Calculated properties

With PBEsol, we obtain for AlGa₂AsSe₃(010) surface (Cm) (5.8 Å film) (remark: doubtful: the cell's symmetry or starting geometry may have kept it from a lower structure) a calculated band gap of 0.45 eV.
Experimentally, AgInSe2 (chalcopyrite, I-42d) has a band gap of 1.23 eV (100 K, optical absorption). With HSEsol, we obtain for AgInSe2 (Pna21) a calculated band gap of 0.96 eV.
Calculations on Zn₂SnCdTe₄(100) surface (C2/m) (6.8 Å film) with HSE06 yield a calculated band gap of 0.00 eV.
Calculations on FeLaSi₂ (P2₁/m) with r2SCAN+rVV10 yield a calculated band gap of 0.00 eV.
Calculations on Mo₆WNb₂(110) surface (C2/m) (8.4 Å film) with HSE06 yield a calculated band gap of 0.00 eV.
With HSE06, we obtain for a (100)-oriented film of Ag₃Au₈ (about 13 Å thick ({510} on the underlying cubic axes), with Pt for the outermost Au) a calculated band gap of 0.00 eV.
With HSE06, we obtain for Y₆GeTe₃Se₂(010) surface (C2/m) (18.6 Å film) a calculated band gap of 0.00 eV.
Calculations on Fe₈V (I4/mmm) with PBEsol (remark: doubtful) yield a calculated band gap of 0.00 eV.
Calculations on PdMoW₂ (P4/nmm) with PBEsol yield a calculated band gap of 0.00 eV.
With HSE06, we obtain for Pb₃SSe₂(010) surface (C2/c) (12.8 Å film) a calculated band gap of 1.58 eV.
Calculations on a (101)-oriented film of AlCr₄V (about 8 Å thick, with W for the outermost Cr) with PBEsol+DMFT yield a calculated band gap of 0.00 eV.
When CaTaNO2 (orthorhombic perovskite, Pnma) is measured, the band gap is 2.47 eV (powder, UV-vis diffuse reflectance). With r2SCAN50, we obtain for CaTaNO2 (I4/mcm) a calculated band gap of 4.97 eV.